r²SCAN+U gives Ba4Co6F19 (space group C2, no. 5) an incompressibility of 66 GPa. r²SCAN+rVV10 gives BaLaAuTe3 (space group Cmcm, no. 63) an incompressibility of 39 GPa. DFT (r2SCAN) predicts that neodymium oxybromide (space group P4/nmm, no. 129) has an incompressibility of 30 GPa. DFT (r2SCAN) gives Hf2Zn2Al (space group Cmmm, no. 65) an incompressibility of 122 GPa. DFT (r2SCAN) gives CsC10 (space group Im-3, no. 204) an incompressibility of 30 GPa. DFT (r2SCAN) gives Zr5TiN6 (space group C2/m) an incompressibility of 263 GPa. DFT (r2SCAN) predicts that LaNiZnGe2 (space group P4/nmm) has an incompressibility of 100 GPa. r²SCAN+U+rVV10 gives jokokuite (MnSO4·5H2O) an incompressibility of 38 GPa. DFT (r2SCAN) gives BaGe3 (space group I4/mmm) an incompressibility of 47 GPa. r²SCAN+rVV10 gives Ca4YTe5 (space group I4/mmm) an incompressibility of 47 GPa. r²SCAN+rVV10 gives Ca2P2S6 (space group R-3) an incompressibility of 25 GPa. DFT (r2SCAN) gives MgAlF5 (space group C2/c) an incompressibility of 96 GPa. DFT (r2SCAN) gives SrPtAl3 (space group I4mm, no. 107) an incompressibility of 81 GPa. DFT (r2SCAN) predicts that TaCo2Ir (space group P4/mmm) has an incompressibility of 261 GPa. DFT (r2SCAN) gives Y2PdSi3 (space group P6/mmm, no. 191) an incompressibility of 110 GPa. DFT (r2SCAN) gives thorium germanate (space group I4_1/a, no. 88) an incompressibility of 189 GPa. In experiments on it, the bulk modulus is 186 GPa (powder, synchrotron XRD in diamond-anvil cell).